Calculated properties

1. Ag4NiO2F (#166): r²SCAN volume 12.9 Å³/atom
2. FeVSbO6 (#102): r²SCAN net moment 0.00 μB/atom
3. AuPClF3 (#11): r²SCAN+D4 lattice energy 90.0 kJ/mol
4. NiMnSe2 (Pna21): r²SCAN volume 22.3 Å³/atom
5. NaCrCl3 (Pnma): r²SCAN+rVV10 largest atomic moment 3.44 μB, magnetisation 0.44 T, lead of parallel spins over the best other order 6 meV per magnetic atom
6. GdSiB (P-6m2): GGA-PBE density 7.03 g/cm³, energy above competing phases 31 meV/atom, cohesive energy 5.48 eV/atom, states at Fermi level 0.27 per eV per atom
7. zinc fluoride (ZnF2) (#166), spin polarization neglected: r²SCAN+rVV10 volume 11.3 Å³/atom; vs experiment: ZnF2 (P42/mnm): volume = 11.55 Å³/atom (diffraction)
8. antimony trioxide (Sb2O3) (#62): r²SCAN net moment 0.00 μB/atom